Simulation summary

According to DFT (PBE), rhombohedral B6 Ni12 Sb1 (space group R$\bar{3}$m) has a V/N of 10 A^3/atom. According to hybrid DFT (HSE06), tetragonal Ho1 Li1 O2 (space group I4$_{1}$/amd) (remark: 4f levels left out) has a calculated E$_{g}$^dir of 6.02 eV. At the optB86b-vdW level, orthorhombic K4 Pd1 S3 (space group Immm) shows a V/N of 26 A^3/atom. At the DFT (r2SCAN) level, monoclinic Ni1 Se4 V2 (space group C2/m) shows an enthalpy of formation of -0.8 eV per atom. At the r2SCAN+U level, rhombohedral Ba1 Ni1 O8 Rh3 (space group R$\bar{3}$m) (remark: the magnetic order is undecided) shows a maximum atomic magnetic moment μ$_{max}$ of 1.56 μ_B, a magnetization of 0.00 T, a spin polarization ratio at the Fermi energy (absolute value) of 0.0 % and an E(lowest non-FM order) − E(FM) of -45 meV per magnetic atom. At the DFT (PBE) level, orthorhombic B3 C2 V4 (space group Cmcm) shows an enthalpy of formation of -0.7 eV per atom. In the lab, As2 Cu1 O4 (P42/mbc) shows a saturation moment per atom of 0.15 μB (tetragonal trippkeite (schafarzikite type), 1.85 K, SQUID magnetization). According to r2SCAN+rVV10, tetragonal As2 Cu1 O4 (space group P4$_{2}$/mbc) (remark: the magnetic order is undecided) has a maximum atomic magnetic moment μ$_{max}$ of 0.70 μ_B and a magnetization of 0.12 T. At the DFT (PBE) level, hexagonal Cs1 O2 Sc1 (space group P6$_{3}$mc) shows a magnetic moment per atom of 0.0 μB/atom. At the r2SCAN+rVV10 level, orthorhombic Cu2 F7 Tl1 (space group Imma) shows a V/N of 13 A^3/atom. In the lab, Cu1 Nd1 O2 (R-3m) shows a volume of 16.99 Å³/atom (diffraction). According to RPBE, rhombohedral Cu1 Nd1 O2 (space group R$\bar{3}$m) (compare: mixture) (remark: 4f levels left out) has a volume V from the Hammer–Hansen–Nørskov functional (RPBE) of 18.07 A^3/atom and a formation energy computed using the RPBE functional of -2.127 eV per atom. At the hybrid DFT (HSE06) level, trigonal F6 Na2 Pu1 (space group P$\bar{3}$) shows a calculated electronic band gap of 4.0 eV. At the DFT (r2SCAN) level, hexagonal Br1 C1 Gd2 (space group P6$_{3}$/mmc) shows a ρ of 7.82 g/cm^3, an energy above the convex hull of competing phases of -48 meV/atom, an atomization energy per atom of 5.37 eV per atom and a DOS(E$_{F}$) of 0.25 per eV per atom. According to hybrid DFT (HSE06), CsAgCdO2 (space group P2/c) has a calculated E$_{g}$^dir of 2.77 eV. According to DFT (r2SCAN), rhombohedral K1 Ni1 O9 P3 (space group R3) (remark: the magnetic order is undecided) has a magnetic moment per atom of 0.1 μB/atom. According to r2SCAN+rVV10, NaBiS2 (space group I41/amd) has a ρ of 5.34 g/cm^3, an energy above the convex hull of competing phases of 22 meV/atom and an atomization energy per atom of 3.33 eV per atom. At the DFT (PBE) level, hexagonal Ni5 Ti1 (space group P6/mmm) shows a maximum atomic magnetic moment μ$_{max}$ of 0.28 μ_B, a magnetization of 0.17 T, a spin polarization ratio at the Fermi energy (absolute value) of 25 % and an E(lowest non-FM order) − E(FM) of 2.8 meV per magnetic atom. According to DFT (r2SCAN), orthorhombic Be6 Cr6 Hf1 (space group Immm) (without spin polarization) has a calculated electronic band gap of 0.0 eV. When Ag1 Ga1 P2 Se6 (P-31c) is measured, the volume is 23.44 Å³/atom (diffraction). According to r2SCAN+D4, trigonal Ag1 Ga1 P2 Se6 (space group P$\bar{3}$1c) has a V/N of 24 A^3/atom. At the RPBE against the same mixture level, orthorhombic C1 N1 Rb1 (space group Imm2) (compare: mixture) shows a RPBE energy relative to the mixture of competing phases of 0.0 meV/atom. According to r2SCAN+rVV10, orthorhombic Ac2 Hf1 S4 Se1 (space group Pmc2$_{1}$) has an enthalpy of formation of -2.3 eV per atom. Experiment gives C1 Cu1 N1 (monoclinic) a formation enthalpy of 98 kJ/mol, or 0.339 eV/atom. According to DFT (r2SCAN), hexagonal C1 Cu1 N1 (space group P6$_{3}$mc) has an enthalpy of formation of 0.4 eV per atom. Experiment gives B1 K2 Li1 O3 (C2) a density of 2.5 g/cm³ (single crystal, calculated from the measured cell, X-ray diffraction). At the hybrid DFT (HSE06) level, monoclinic B1 K2 Li1 O3 (space group C2) shows a calculated E$_{g}$^dir of 5.41 eV, a ρ of 2.49 g/cm^3 and an energy above the convex hull of competing phases of -11 meV/atom. According to r2SCAN+rVV10, trigonal C6 Pt1 Te2 (space group P$\bar{3}$m1) has a V/N of 16 A^3/atom. According to hybrid DFT (HSE06), triclinic P4 Ru1 Si4 (space group P1) has a calculated E$_{g}$^dir of 2.43 eV. In experiments on Ag1 Al1 Te2 (I-42d), the volume is 29.31 Å³/atom (diffraction). According to HSEsol, tetragonal Ag1 Al1 Te2 (space group I$\bar{4}$2d) has a V/N of 30 A^3/atom. At the BEEF-vdW against the same mixture level, rhombohedral Hf1 Nb1 Se4 (space group R3m) (compare: mixture) shows a BEEF-vdW energy relative to the mixture of competing phases of 34 meV/atom. According to hybrid DFT (HSE06), Hg3Re2O8S2 (space group I213) has a calculated electronic band gap of 4.4 eV. According to r2SCAN+rVV10, trigonal C1 N4 Th2 (space group P$\bar{3}$m1) has a magnetic moment per atom of 0.0 μB/atom. At the DFT (r2SCAN) level, Ba2GdBiO6 (space group R-3) shows an energy cost of O$_{2}$ loss of 3.83 eV per molecule and a first-step weight loss due to O$_{2}$ release of 2.2 %. According to r2SCAN+U, orthorhombic Ce1 Fe2 La1 O6 (space group Pmc2$_{1}$) has a ρ of 6.65 g/cm^3 and an energy above the convex hull of competing phases of 32 meV/atom. At the r2SCAN+rVV10 level, tetragonal F22 O4 Te5 (space group I4/mmm) shows an enthalpy of formation of -2.0 eV per atom. According to DFT (r2SCAN), tetragonal Cs2 F12 Pd3 (space group P$\bar{4}$m2) has an enthalpy of formation of -1.8 eV per atom.